## FeSi2 (Fm-3m)
r2SCAN, with independent particles results
extinction coefficient k of the film at 193 nm: 3.07
n_film(193 nm): 3.34

## La₃O₃Se (R3̄, No. 148)
HSE06 results
calculated direct band gap: 0.95 eV
bandgap calculated with spin–orbit coupling (SOC): 0.71 eV

## HfRuGa (P6̄2m, No. 189)
PBEsol results
G-modulus: 101 GPa
Young's modulus (Y): 259 GPa

## Mg2InPN4 (Pmn21)
the Bethe-Salpeter equation for an X-ray absorption spectrum (on r2SCAN's bands) results
remark: at one of N's 3 sites
σ_abs at the first N K-edge XAS peak (BSE): 1.22 Mb

## Zn₂HfO₄ (C2/m, No. 12)
r2SCAN results
D_calc: 6.96 g/cc
E_hull (compound itself excluded from the hull): 68 meV atom⁻¹
cohesive energy: 5.45 eV atom⁻¹

## Nb₂NiSi₂(1 1 0) surface (Immm, No. 71), NM calculation
r2SCAN results
surface formation energy: 2.39 J/m²

## Sm₃GaO₆ (Cmc2₁, No. 36)
r2SCAN results
V/N: 14.2 Å³/atom
observed: volume = 14.28 Å³/atom (diffraction)

## BaPd2O4 (I41/a), (211) surface
r2SCAN results
work function φ: 4.55 eV

## V2RuC (P63/mmc)
r2SCAN results
magnetic moment per atom: 0.00 μB per atom

## InAs₂Te(1 0 1) surface (P4/mmm, No. 123)
r2SCAN+rVV10 results
surface formation energy: 0.14 J/m²

## PrGeO(101̄7) surface (R3̄m, No. 166)
r2SCAN+rVV10 results
surface formation energy: 1.06 J/m²

## Cu₂TeBr (P4mm, No. 99)
r2SCAN results
V/N: 24.4 Å³/atom

## SnGeO4 (Cmmm)
perturbation theory (r2SCAN) results
AMSET input high-frequency relative permittivity: 4.1

## barium metaniobate (Pmma, No. 51)
r2SCAN results
ΔEf: -3.10 eV atom⁻¹

## half-Heusler YNiSb
HSE06 results
calculated energy band gap: 0.44 eV

## AgReO4 (I41/a), (123) surface
r2SCAN+rVV10 results
surface formation energy: 0.45 J/m²